Q: What does DFT (PBE) give for Hf3NbO8 (space group I-42m)?
A: The formation energy is -3.20 eV/atom.

Task: estimate the rev-vdW-DF2 result for MgGeO2 (space group P4/nmm).
Answer: formation energy -1.86 eV/atom

Q: What does CHGNet 0.3.0 (machine-learned potential) give for InAl5As6 (space group No. 156) (under +1.2% shear between [1-100] and [11-20])?
A: The energy relative to the unstrained cell is 0.139 meV/atom and the shear stress is 0.143 GPa.

Task: estimate the r2SCAN meta-GGA result for Al2NP (space group Ima2) (remark: doubtful: it includes the strain energy of another functional's geometry).
Answer: energy relative to the R3m order -30.39 meV/atom

Task: estimate the DFT (PBE) result for zinc-blende Sn0.5Ge0.5.
Answer: lattice constant a 6.206 Å, density 5.318 g/cm³, mean distance to the nearest neighbour 2.687 Å, shortest distance from Ge to its first shell of neighbours 2.687 Å and longest distance from Ge to its first shell of neighbours 2.687 Å

Q: What does PET-OMat-S (machine-learned potential) give for Pb2ZrTiO6 (space group P4mm) (+2.4% biaxial strain in the (001) plane)?
A: The volume is 14.2 Å³/atom.

Task: estimate the DFT (PBE) result for MgCu3O4 (space group P-43m) (at 8 GPa).
Answer: volume 11.2 Å³/atom

Q: What does DFT-LDA give for Pb (space group Fm-3m)?
A: The volume is 29.7 Å³/atom.
Experiment gives it a volume of 30.32 Å³/atom (diffraction).

Q: What does PET-MAD-S 1.6+D3(BJ) (machine-learned potential) give for AgNO2 (space group No. 44) (uniaxial strain ε = +2.4% along [100])?
A: The lowest optical phonon at the zone centre (negative if imaginary) is 55.82 cm⁻¹.

Q: What does DFT (PBE) give for ScIn2GaO6 (space group No. 146)?
A: The elastic constant C33 is 229.1 GPa, the elastic constant C44 is 61.72 GPa, the Poisson's ratio (Hill average) is 0.323, the longitudinal speed of sound in a polycrystal is 6.461 km/s, the transverse speed of sound in a polycrystal is 3.301 km/s and the elastic Debye temperature is 479.7 K.

Task: estimate the SevenNet-l3i5 (machine-learned potential) result for SnGeSi6 (space group P-42m).
Answer: lowest optical phonon at the zone centre (negative if imaginary) 97.07 cm⁻¹

Q: What does DFT (PBEsol) give for α-Zr (space group P63/mmc)?
A: The volume is 22.4 Å³/atom.
In the lab, it shows a volume of 23.28 Å³/atom (diffraction).

Q: What does WC give for Fe2PtPdNi4 (space group No. 47)?
A: The net magnetic moment is 1.17 μB/atom.

Task: estimate the rev-vdW-DF2 result for CdSnO2 (space group No. 99) (2 GPa).
Answer: volume 16.3 Å³/atom

Task: estimate the DFT (PBEsol) result for CsCl-type PdLi (space group No. 221).
Answer: volume 12.9 Å³/atom
Experiment gives it a volume of 13.19 Å³/atom (diffraction).

Task: estimate the HSE06 hybrid DFT result for Sr2RuSnO6 (space group No. 87).
Answer: largest spin moment on one atom 1.566 μB

Q: What does HSE06 hybrid DFT give for an atomically thin sheet of ScSb3Se2Te4 (uniaxially strained in-plane by +4.8%, normal to a shortest lattice vector) (remark: doubtful)?
A: The ionization energy is 5.27 eV.

Task: estimate the MACE-MPA-0 (machine-learned potential) result for HfZrSi2O8 (space group No. 119) (biaxial ε_∥ = +1.5%, (001) plane).
Answer: energy relative to the unstrained cell 5.103 meV/atom and mean in-plane stress, positive in tension 4.668 GPa

Task: estimate the DFT (PBEsol) result for B2 RhFe (space group Pm-3m).
Answer: net magnetic moment 2.11 μB/atom
Experiment gives it a saturation moment per atom of 1.85 μB (CsCl-type, polycrystal, 52.0 at.% Rh; high-temperature ferromagnetic phase, extrapolated to 0 K, magnetization).

Q: What does DFT (PBE) give for rock-salt YP (space group Fm-3m)?
A: The density is 4.372 g/cm³, the mean distance to the nearest neighbour is 2.834 Å, the lattice constant a is 5.669 Å and the mean distance from the P site to its 6 nearest neighbours is 2.834 Å.
As measured, it has a density of 4.32 g/cm³ (X-ray) and a = 5.661 Å (X-ray diffraction).

Task: estimate the DFT (PBEsol) result for Pb5S2Se2Te (space group No. 119) (remark: doubtful: it relaxed to a cell whose proportions differ from the given one's by over 8%).
Answer: volume 32.3 Å³/atom

Task: estimate the DFT (PBEsol) result for Ba2YTaO6 (space group No. 225).
Answer: Poisson's ratio (Hill average) 0.259, longitudinal speed of sound in a polycrystal 6.116 km/s, transverse speed of sound in a polycrystal 3.488 km/s and elastic Debye temperature 468.2 K

Q: What does DFT (PBE) give for L12 Mg3In?
A: The volume is 22.8 Å³/atom.

Q: What does PET-OMAD-S (machine-learned potential) give for delta′-NbN (space group P63/mmc) (-3% biaxial strain in the (11-20) plane)?
A: The volume is 10.1 Å³/atom.
Measurements on unstrained NbN (P63/mmc) find a volume of 10.55 Å³/atom (diffraction).

Task: estimate the DFT-LDA result for MnCl2 (space group C2/m) (-1.2% biaxial strain in the (001) plane).
Answer: calculated band gap 1.34 eV

Task: estimate the DFT (PBE) result for Sc3Al2N5 (space group R-3m).
Answer: hole mass (harmonic mean over directions) 0.451 m_e

Q: What does DFT (PBE) give for Sc4Co4Zn3In (space group No. 38)?
A: The volume is 16.0 Å³/atom.

Task: estimate the DFT (PBEsol) result for AlInGa2O6 (space group No. 146) (in the ScInGa2O6 lattice).
Answer: calculated band gap 2.00 eV

Task: estimate the r2SCAN meta-GGA result for TiGa3 (space group No. 221) (remark: doubtful).
Answer: mean Fermi velocity 6.154 10⁵ m/s

Task: estimate the PET-OMAD-S (machine-learned potential) result for tausonite (SrTiO3) (uniaxial strain ε = -1% along [001]).
Answer: energy relative to the unstrained cell 1.097 meV/atom and uniaxial stress, positive in tension -3.019 GPa

Task: estimate the DFT-LDA result for MgHg2S3 (space group No. 31).
Answer: mean electron effective mass 0.08 m_e

Task: estimate the r²SCAN+D3(BJ) result for W3NbS7Se (space group No. 156) (biaxial ε_∥ = +1%, (0001) plane).
Answer: energy relative to the unstrained cell 3.130 meV/atom and mean in-plane stress, positive in tension 2.766 GPa